First-principles data

When hexagonal lanthanum(III) bromide is calculated with DFT (PBEsol), the atomic volume is 30.7 Å3/atom. When it is measured, the volume is 30.98 Å³/atom (diffraction). When Ba3Ti2PbO9 (space group Amm2) is calculated with HSEsol, the calculated E_g is 2.35 eV. When CuZnO2 (space group R3m) is calculated with DFT (PBEsol), the atomic volume is 11.5 Å3/atom. When IrPdNiSi6 (space group Imm2) is calculated with PET-OMat-S (machine-learned potential), the formation enthalpy is -0.36 eV atom⁻¹. We ran DFT (r2SCAN) on GeGa2Te4 (space group R3m) (remark: doubtful) and found that its electronic DOS in a window of about ±0.2 eV centered on the Fermi energy is 0.208 states/eV per atom. We ran AM05 on BaS2 (space group C2/c) (+6.75% shear strain between [100] and [010]) (remark: doubtful) and found that its m_e* is 0.45 m_e. When GeSc2Sb2Te7 (space group P3m1) is calculated with PET-MAD-S 1.6 (machine-learned potential) (remark: doubtful: it includes the strain energy of another functional's geometry), the formation enthalpy is -0.66 eV atom⁻¹. When Pt3GeSi (space group Cmcm) (-1% biaxial strain in the (001) plane) is calculated with DFT (r2SCAN) (remark: doubtful), the electronic DOS in a window of about ±0.2 eV centered on the Fermi energy is 0.315 states/eV per atom and the strain energy E_s is 1.873 meV atom⁻¹. We ran Stillinger-Weber (force field) on a 2D sheet of ordered W0.5Mo0.5S2 (ε_yy = +6%, other strain components zero, y in-plane and ⊥ shortest lattice vector) and found that its softest optical mode frequency at q = 0 (negative if unstable) is 135.3 cm⁻¹. We ran DFT (PBE) on WSiC2 (space group P3m1) (-1% uniaxial strain along [11-20]) and found that its electronic DOS in a window of about ±0.4 eV centered on the Fermi energy is 0.333 states/eV per atom. We ran DFT (LDA) on YGa2AlN4 (space group Pm) and found that its m_e* is 0.19 m_e. When ordered W0.5Mo0.5Se1.75Te0.25 (space group Pm) (under biaxial strain of +0.75% in the (100) plane) is calculated with GFN1-xTB (tight binding) (remark: doubtful: it relaxed to a cell whose proportions differ from the given one's by over 8%), the calculated E_g is 0.87 eV. When Al3PAsSb (space group P3m1) (+2% uniaxial strain along [11-20], other dimensions held) is calculated with DFT (PBE) (remark: without LO-TO splitting), the highest optical phonon frequency at Γ is 409 cm⁻¹. We ran PET-OMAD-S (machine-learned potential) on 2H-CuGaO2 (space group P63/mmc) (+1% biaxial strain in the (11-20) plane) and found that its atomic volume is 11.0 Å3/atom. Experimentally, unstrained CuGaO2 (R-3m) has a volume of 11.32 Å³/atom (diffraction). We ran DFT (PBEsol) on SbBP2 (space group R3m) (at 4.5 GPa) and found that its calculated density is 4.916 g/cc, its mean nearest-neighbor separation is 2.081 Å and its average Sb-site bond length (4 nearest neighbors) is 2.968 Å. We ran PET-OMat-S (machine-learned potential) on Nb3V2N5 (space group Amm2) (under biaxial strain of +2% in the (100) plane) and found that its atomic volume is 10.5 Å3/atom. We ran DFT (r2SCAN) on ordered In0.5Al0.5P0.5Sb0.5 (space group Pmm2) and found that its atomic volume is 27.3 Å3/atom. When ordered SnGe1.5Si0.5N4 (space group Cm) (under biaxial strain of +0.5% in the (001) plane) is calculated with DFT (PBEsol) (remark: without LO-TO splitting), the highest optical phonon frequency at Γ is 852 cm⁻¹. When ordered Ge0.5Sn0.5Si2N4 (space group P1) (uniaxial [100] strain of +1.2%) is calculated with DFT (PBEsol), the longest Si bond length in the first coordination shell is 1.819 Å and the average transverse strain is -0.249 %. We ran DFT (PBE) on ordered In0.75Al0.25P0.75Sb0.25 (space group Amm2) and found that its atomic volume is 27.2 Å3/atom. We ran DFT (LDA) on ordered As2S1.5Te1.5 (space group C2/m) (remark: doubtful: it includes the strain energy of another functional's geometry) and found that its formation enthalpy is -0.06 eV atom⁻¹. We ran hybrid DFT (HSE06) on wurtzite indium(III) nitride and found that its calculated minimum vertical band gap is 0.710 eV. Experiment gives InN (P63mc) a band gap of 0.7 eV (wurtzite, 298 K, approximate). When EuFe6Sn6 (space group Cmcm) is calculated with PBE+U, the formation enthalpy is -0.06 eV atom⁻¹. We ran Stillinger-Weber (force field) on ordered Cd0.5Zn0.5S (space group P-4m2) (under biaxial strain of +0.5% in the (110) plane) and found that its atomic volume is 22.3 Å3/atom. When ordered In0.5Al0.5P0.5As0.5 (space group Pmm2) is calculated with DFT (PBE), the calculated minimum vertical band gap is 1.116 eV. We ran DFT (PBEsol) on alpha-lanthanum dicarbide and found that its softest optical mode frequency at q = 0 (negative if unstable) is 290.5 cm⁻¹. When SrCaPCl (space group P4/mmm) is calculated with DFT (PBEsol), the softest optical mode frequency at q = 0 (negative if unstable) is 91.18 cm⁻¹. We ran LAK on Ta3VO10 (space group Pm) and found that its hole conductivity effective mass (directional harmonic mean) is 2.371 m_e. When TiTa (space group Cmmm) (under biaxial strain of -1% in the (010) plane) is calculated with DFT (PBE), the total DOS at the Fermi energy is 1.836 states/eV per atom, the ⟨v_F⟩ is 3.419 10⁵ m/s, the strain energy E_s is 2.303 meV atom⁻¹ and the average in-plane stress (tensile positive) is -1.991 GPa. We ran DFT (r2SCAN) on TiNbCN (space group P-6m2) and found that its atomic volume is 12.2 Å3/atom. When TiTa2Nb2N5 (space group R-3m) is calculated with PET-OMat-S (machine-learned potential), the single-crystal elastic constant C44 is 153.9 GPa. We ran DFT (r2SCAN) on half-Heusler MgAuSn and found that its electronic DOS in a window of about ±0.2 eV centered on the Fermi energy is 0.332 states/eV per atom and its ⟨v_F⟩ is 10.44 10⁵ m/s.